Computed values

With DFT-r2SCAN, we obtain for La$_{2}$Pt$_{3}$Ga (Fmmm) a mean net atomic charge of La from Bader analysis of 1.66 e, a mean net atomic charge of Pt from Bader analysis of -1.16 e and a mean net atomic charge of Ga from Bader analysis of 0.17 e.
Calculations on ScZr$_{4}$Pd$_{5}$ (P4/mmm) with DFT-r2SCAN yield a volume per atom of 18 Å³/atom.
With r²SCAN+rVV10, we obtain for C$_{14}$H$_{11}$N$_{5}$ (P$\bar{1}$) a hull distance of 215 meV per atom, a cohesion energy of 5.22 eV atom⁻¹ and a density of 1.47 g/cm³.
With DFT-r2SCAN, we obtain for Sc$_{2}$ZrTiO (P4/mmm) a N_3d(E$_{F}$) of Sc in states/(eV·Sc atom) of 0.46, a N_4d(E$_{F}$) of Zr in states/(eV·Zr atom) of 0.91, a N_3d(E$_{F}$) of Ti in states/(eV·Ti atom) of 1.52 and a N_2p(E$_{F}$) of O in states/(eV·O atom) of 0.018.
With r²SCAN + spin-orbit coupling, we obtain for winstanleyite (TiTe$_{3}$O$_{8}$) a spin splitting ΔE$_{VB}$ of 0.00 meV, a coefficient α of the SOC-induced valence-band spin splitting of 0.00 eV Å, a spin-splitting energy ΔE (CB) of 0.00 meV and a conduction band spin splitting parameter α$_{c}$ of 0.00 eV Å.
With r²SCAN+rVV10, we obtain for HgMnTe2 (R3m) a volume-normalized absorption cross section of a small nanosphere in water (400–700 nm) of 20 μm²/μm³ and a volume-normalized absorption cross section of a small nanosphere in water (700–1350 nm) of 6.8 μm²/μm³.
With DFT-r2SCAN, we obtain for Sc$_{2}$Ir$_{2}$Ga (Immm) a volume per atom of 18 Å³/atom.
With DFT-r2SCAN, we obtain for Ag7BiSe6 (R3) a N_4d(E$_{F}$) of Ag in states/(eV·Ag atom) of 0.29, a N_6s(E$_{F}$) of Bi in states/(eV·Bi atom) of 0.18, a N_6p(E$_{F}$) of Bi in states/(eV·Bi atom) of 0.095 and a N_4p(E$_{F}$) of Se in states/(eV·Se atom) of 1.07.
With DFT-r2SCAN, we obtain for Ag2Au3F6 (R-3c) a main component V$_{zz}$ of the EFG tensor at Ag of -6.86 ×10²¹ V/m², an Ag quadrupolar asymmetry parameter η$_{Q}$ of 0.00, a main component V$_{zz}$ of the EFG tensor at F of 19.4 ×10²¹ V/m² and a F quadrupolar asymmetry parameter η$_{Q}$ of 0.16.
Calculations on Ga2S3 (Imm2) with DFT-r2SCAN yield a C$_{11}$ of 117 GPa, a C$_{12}$ of 3.5 GPa, a C$_{13}$ of 20.7 GPa, a C$_{22}$ of 79.9 GPa, a C$_{23}$ of 22.5 GPa and a C$_{33}$ of 49.6 GPa.
Calculations on LiAgSb$_{2}$Se$_{4}$ (P2/m) with DFT-r2SCAN yield a m*$_{DOS}$ (electrons) of 0.19 mₑ, a N$_{c}$ at 300 K of 2.1e+18 cm⁻³, a ΔE to next CB of 0.59 eV, an effective mass (holes) of 0.28 mₑ, a DOS effective mass m*$_{DOS}$ (holes) of 0.49 mₑ and a VB effective density of states at 300 K of 8.6e+18 cm⁻³.
Calculations on LaAgOS (Pcca) with DFT-r2SCAN yield a volume per atom of 19 Å³/atom. Experimentally, LaAgOS (P4/nmm) has a volume of 18.74 Å³/atom (diffraction).
With DFT-r2SCAN, we obtain for SrMgPt$_{2}$Si$_{2}$ (P$\bar{3}$m1) a K$_{0}$ of 100 GPa.
With DFT-r2SCAN, we obtain for La$_{2}$Rh$_{3}$ZnSi$_{4}$ (P$\bar{4}$m2) a volume per atom of 18 Å³/atom.
Calculations on Pu$_{2}$Hf$_{2}$O$_{5}$S$_{2}$ (I4/mmm) with DFT-r2SCAN yield a magnetic moment on the plutonium atom of 4.55 μ_B and a magnetic moment on the sulfur atom of -0.05 μ_B.
Calculations on Sc$_{4}$ZrZn (P4/mmm) with DFT-r2SCAN yield a shortest Sc–Zn bond length of 2.86 Å and a shortest Sc–Zr bond length of 3.19 Å.
With r²SCAN+rVV10, we obtain for MnMo$_{6}$Te$_{6}$ (C2/m) a calculated fundamental gap including spin–orbit effects of 0.00 eV.
With r²SCAN shifted to the HSE06 gap, we obtain for CsZn4P3 (No. 123) a calculated blueshift of the absorption onset from the bandgap of 1.36 eV, a lowest photon energy with direct absorption coefficient α$_{dir}$ ≥ 10 μm⁻¹ of 3.14 eV, a direct-transition absorption coefficient α(589 nm) of 0.58 per μm and a theoretical maximum power conversion efficiency of a 0.5 μm thick solar cell from direct absorption of 11.3 %.
With DFT-r2SCAN, we obtain for LuBiO$_{3}$ (C2/c) an E$_{form}$ of -2.5 eV atom⁻¹.
With DFT-r2SCAN, we obtain for Mg$_{14}$HfBi (P$\bar{6}$m2) a density of states at the Fermi level with spin-orbit coupling of 0.49 per eV per atom.
With r²SCAN+rVV10, we obtain for BaHfAs$_{2}$ (P6$_{3}$/mmc) a shortest Hf–As bond length of 2.75 Å and a shortest Ba–As bond length of 3.22 Å.
Calculations on NaLi5Cl6 (C2/m) with r²SCAN + spin-orbit coupling yield a r2SCAN E$_{g}$ w/ SOC of 6.89 eV.
Calculations on Ni5Pt6Ge (Immm) with DFT-r2SCAN yield a total magnetic moment per atom of 0.5 Bohr magnetons per atom.
With DFT-r2SCAN, we obtain for Na2Mg2BiP (P4mm) an E$_{form}$ of -0.6 eV atom⁻¹.